DFT results

Compound, Space group, System, Functional, Remark, Result, experimental value
TiNbAlC, "P-3m1, #164", "neutral Ti-site vacancy, 32-atom host supercell", r2SCAN meta-GGA, -, N(E) within ~0.4 eV of EF 0.486 states/eV per atom, -
SiGeN2O, Cc, -, SevenNet-0+D3(BJ) (machine-learned potential), -, atomic volume 12.8 A^3/atom, -
CsNbWO6, "Imma, #74", "neutral Cs-site vacancy, 36-atom host supercell", DFT (PBEsol), -, total magnetic moment per cell 0.995 μ_B; highest spin magnetic moment among all atomic sites 0.131 μ_B, -
Hg2ZnTe3, "Imm2, #44", "(010) face, film 6.9 angstroms in thickness", DFT (PBEsol), -, electron affinity χ 4.07 eV, -
AlCu, P-6m2, "(11-20) surface, 9.7 Å film", vdW-DF-cx, doubtful: it includes the strain energy of another functional's geometry, surface energy γ 1.60 J/m2, -
hcp Ag, P63/mmc, "(10-10) surface, 9.9 Å film", DFT (PBEsol), -, average nearest-neighbor distance 2.819 angstrom; separation of the film's two opposite outermost atomic planes 8.074 angstrom; shortest interatomic distance 2.797 angstrom, -
HfSSe, "P3m1, #156", "two-dimensional structure, 2-layer", PBE+rVV10L, -, calculated minimum direct band gap 1.558 eV, -
YBiSSe2, R3m, "sheet, 1 layer", PBE+D3(BJ), -, calculated band gap Eg 1.54 eV, -
AlZn, "P-6m2, #187", "Sn at the Al position, 1-in-18 replacement", DFT (PBEsol), -, substitution energy E_sub 0.64 eV, -
MoSeTe, Cm, "sheet, 2 layers", rev-vdW-DF2, -, cleavage energy Ecl 0.39 J/m2, -
SrPd2Ge2, "I4/mmm, #139", "(100) face, film 8.7 angstroms in thickness", DFT-LDA, -, calculated band gap Eg 0.00 eV, "bulk SrPd2Ge2 (ThCr2Si2 type, I4/mmm): band gap = 0 eV (a metal, no gap)"
wurtzite AlN, -, -, PET-OMAD-S+D3(BJ) (machine-learned potential), -, atomic volume 10.3 A^3/atom, volume = 10.43 Å³/atom (diffraction)
Al2CTe, "R3m, #160", "(11-20) face, film 7.2 angstroms in thickness", HSE06 hybrid DFT, -, calculated band gap Eg 1.49 eV, -
Pb2TiSnO6, "Amm2, #38", "neutral Sn antisite on the Pb site, 30-atom host supercell", DFT (PBE), -, calculated maximum gap around the Fermi energy 1.713 eV; calculated highest occupied to lowest unoccupied eigenvalue gap 1.713 eV, -
ScAlSe3, "P3m1, #156", "two-dimensional structure, number of layers: 1", HSEsol, doubtful, IP 4.91 eV, -
CdZnCl4, "C2/m, #12", -, PBE+D3(BJ), -, lowest zone-center optical phonon frequency (negative if imaginary) 56.26 cm^-1, -
In5Ga3Se5S3, "P1, #1", "neutral Ga-site vacancy (site 1 of 3), 32 atoms per supercell, pure elements as reference", optB86b-vdW, doubtful: it includes the strain energy of another functional's geometry, formation enthalpy 2.52 eV, -
Bi2Sb2SeTe5, "Pm, #6", -, HSE06@PBE, -, calculated minimum direct band gap 0.632 eV, -
Ba6N2BiSb, "P-6m2, #187", -, vdW-DF-C09, -, calculated band gap Eg 0.58 eV, -
CdHg2SeTe2, "P3m1, #156", "neutral Te antisite on the Se site, 24-atom host supercell", HSEsol, -, calculated highest occupied to lowest unoccupied eigenvalue gap 0.132 eV, -
InGaAl2Sb4, "I-42m, #121", -, DFT (PBE), -, "theoretical Vickers hardness (Hv, empirical model) 4.053 GPa; vL (polycrystal) 4.134 km/s; polycrystalline transverse sound velocity 2.378 km/s; Debye characteristic temperature from elastic data 248.4 K", -
half-Heusler LiMgP, F-43m, -, DFT (PBEsol), -, ε(0) 11.5, -
AlTaN2O, "Cc, #9", "neutral N-site vacancy (next to 1 Al and 2 Ta), 40-atom host supercell", DFT (PBE), -, total magnetic moment per cell 1 μ_B; highest spin magnetic moment among all atomic sites 0.085 μ_B, -
beta-AuSe, -, "(010) face, film 7.5 angstroms in thickness", DFT (PBEsol), -, N(E) within ~0.2 eV of EF 0.476 states/eV per atom, -